Calculated properties

Within revTPSS, stannite-type Cu<sub>2</sub>CoSnSe<sub>4</sub> is found to have a magnetic moment of 0.36 μB per atom. Within r2SCAN, TlPbBr3 (space group R-3c) is found to have a density of 5.698 g/cm³, a mean distance to the nearest neighbour of 3.056 Å, a lattice constant a of 8.270 Å, a lattice constant c of 19.23 Å and a shortest distance from Pb to another atom of 3.003 Å. Within r2SCAN, orthorhombic Co<sub>4</sub>RhNiAl<sub>6</sub> (space group Imm2) is found to have a density of states within about 0.4 eV of the Fermi level of 0.347 states/eV per atom, a spin polarisation near the Fermi level of 38.40 % and a largest spin moment on one atom of 0.700 μB. triclinic C<sub>20</sub>H<sub>12</sub>N<sub>4</sub>NiS<sub>8</sub> (space group P-1) (at 1 GPa) was studied in r2SCAN+D3(BJ), where its volume equals 11.6 Å³ per atom. Experiment gives C20H12N4NiS8 (P-1) at ambient pressure a volume of 13.13 Å³/atom (293 K, diffraction). tetragonal TiCoIrAl (space group P4<sub>2</sub>22) (on the lattice of TiCoNiAl) was studied in r2SCAN, where its magnetic moment equals 0.24 μB per atom. trigonal Mo<sub>2</sub>B (space group P-31m) (on the lattice of Mo2C) was studied in LDA, where its density of states within about 0.2 eV of the Fermi level equals 0.493 states/eV per atom. ScBN2 (space group P3m1) was studied in evGW0@r2SCAN, where its calculated smallest direct gap equals 3.282 eV. TcPt3O6 (space group Cmmm) (-3% biaxial strain in the (010) plane) was studied in HSE06, where its calculated band gap equals 0.00 eV. Within PET-OMat-S (machine-learned potential), TaCo2Al (space group Fm-3m) (+1% biaxial strain in the (001) plane) is found to have a volume of 13.3 Å³ per atom. Within PBEsol, monoclinic Zr<sub>2</sub>FeSi<sub>2</sub> (space group C2/m) (-1.5% uniaxial strain along [001]) is found to have a volume of 15.6 Å³ per atom. CuAgSbO3 (space group Pc) (at 2.5 GPa) was studied in r2SCAN50+SOC, where its calculated band gap equals 5.34 eV. trigonal ZrTiC<sub>2</sub> (space group P-3m1) was studied in HSE06, where its calculated band gap equals 0.00 eV.